DFT results

Within GGA-PBEsol, the C14 Ti2Ni3Si (21-30) surface (NSP calculation) is found to have a work function φ of 4.28 eV.
the Sr2AgGe3 (111) surface (space group Fmmm) was studied in r²SCAN, where its work function φ equals 3.17 eV.
Within r²SCAN, the Pt5Be3 (104) surface (space group P4/mmm) is found to have a work function φ of 5.40 eV.
The (211) surface of LiPdIn4 (space group I4/mcm) was studied in r2SCAN+rVV10, where its work function φ equals 3.80 eV.
the Sr2W2N5 (001) surface (space group C2/m) was studied in r²SCAN, where its work function φ equals 1.96 eV.
the Sm2Rh3Zn (12-32) surface (space group R-3m) was studied in r²SCAN, where its work function φ equals 3.43 eV.
Within r2SCAN+rVV10, the (100) surface of CsCl-type RuSi (space group Pm-3m) is found to have a work function φ of 4.72 eV.
Within r²SCAN, the Bi2Os2O7 (100) surface (space group Fd-3m) is found to have a work function φ of 4.39 eV.
The (121) surface of Ti2Ga2Al (space group P4/m) was studied in r²SCAN, where its work function φ equals 4.41 eV.
Within r²SCAN, the TiGe (210) surface (space group Pnma) is found to have a work function φ of 4.35 eV.
the TaIr8As23 (010) surface (space group Pm) was studied in r²SCAN, where its work function φ equals 4.97 eV.
The (11-1) surface of NiPtGe2 (space group P21/m) (no spin) was studied in r²SCAN, where its work function φ equals 4.80 eV.
Within r2SCAN+rVV10, the Mg5Pd3 (101) surface (space group I4/mcm) is found to have a work function φ of 3.66 eV.
the Sc4O (001) surface (space group P2/m) was studied in r²SCAN, where its work function φ equals 3.63 eV.
Within r2SCAN+rVV10, the (013) surface of SrPd2Bi2 (space group P21/m) is found to have a work function φ of 3.91 eV.
the alpha-thallium metal (11-20) surface was studied in r2SCAN+rVV10, where its work function φ equals 3.73 eV. Measurements on Tl (P63/mmc) find a work function of 3.84 eV (compiled value for the polycrystalline element).
Within r²SCAN, the (101) surface plane of ditungsten boride (W2B) (space group I4/mcm) is found to have a work function φ of 4.38 eV.
Within r²SCAN, the Pd6Ag3Ge (31-1) surface (space group P2_1/m) is found to have a work function φ of 4.80 eV.
Within r²SCAN, the MnNi2 (113) surface (space group P4/mmm) is found to have a work function φ of 4.67 eV.
Within r²SCAN, the AuCu3-type ScGa3 (111) surface is found to have a work function φ of 4.27 eV.
Within r²SCAN, the C15 CaNi2 (311) surface is found to have a work function φ of 3.16 eV.
Within r²SCAN, the Hf2InGa2 (310) surface (space group P4/mbm) is found to have a work function φ of 4.05 eV.
the Sc2OsIr (331) surface (space group Fm-3m) was studied in r²SCAN, where its work function φ equals 4.06 eV.
The (001) surface of PtSbI (space group P42/mmc) was studied in r2SCAN+rVV10, where its work function φ equals 5.32 eV.